First-principles data

Calculations on Cu₂CoSnS₄ (CCoTS) (I4̄2m) with OFR2 yield an E_f of -0.39 eV atom⁻¹.
With optB86b-vdW, we obtain for HgSO₄ (mercuric sulfate) (Pmn2₁) an E_f of -1.08 eV atom⁻¹. Measurements on it find a formation enthalpy of -166.6 kcal/mol (291 K).
With DFT-PBEsol, we obtain for Be (P63/mmc) a bulk modulus K of 125 GPa. Measurements on it find a bulk modulus of 110 GPa (hcp, 298 K, annealed).
Calculations on perovskite praseodymium scandate with vdW-DF-cx yield an E_f of -3.63 eV atom⁻¹.
Calculations on K₂Mn(SO₄)₂·2H₂O (P1̄) with revPBE+D3 (remark: D3 may have made this false) yield a cell parameter a of 6.587 Å, a cell length b of 7.360 Å, a lattice parameter c of 10.742 Å, an α of 72.72 degrees, a β angle of 74.29 degrees and a unit-cell parameter γ of 69.95 degrees.
Calculations on MnAl2O4 spinel (Fd-3m) with BLYP yield a bulk modulus K of 172 GPa. When it is measured, the bulk modulus is 200 GPa (single crystal, Brillouin scattering).
Calculations on ZnTe (F-43m) with DFT-PBEsol yield an elastic constant C33 of 71.2 GPa, an elastic constant C44 of 32.1 GPa and an elastic constant C66 of 32.1 GPa. Experimentally, it has a C44 of 31.15 GPa (cubic, single crystal, 298 K, constant E).
Calculations on diyttrium carbide electride with r2SCAN0 yield a theoretical VBM–CBM gap of 0.59 eV. In the lab, it shows a band gap of 0 eV (metallic, no gap).
With DFT-HSE06, we obtain for 3R-ZrCl2 (R3m) a theoretical VBM–CBM gap of 1.46 eV.
With revPBE, we obtain for CuCrO2 (R-3m) a cell parameter a of 3.004 Å and a lattice parameter c of 17.390 Å. Experimentally, it has a = 2.948, c = 17.033 Å (mcconnellite).
Calculations on ErAu2 (I4/mmm) with r2SCANh yield a volume of 20.1 Å³/atom. Experimentally, it has a volume of 19.94 Å³/atom (diffraction).
With optB86b-vdW, we obtain for 3R-indium monoselenide a volume of 29.7 Å³/atom.